First-principles data

When ordered GeZnSe0.5Te1.5 (P3m1, trigonal) is calculated with r2SCAN+rVV10, the volume is 31.4 Å³ per atom.

We ran HSE06 hybrid DFT on zircon LuVO4 and found that its volume is 12.9 Å³ per atom. In experiments on it, the volume is 12.80 Å³/atom (298 K, diffraction).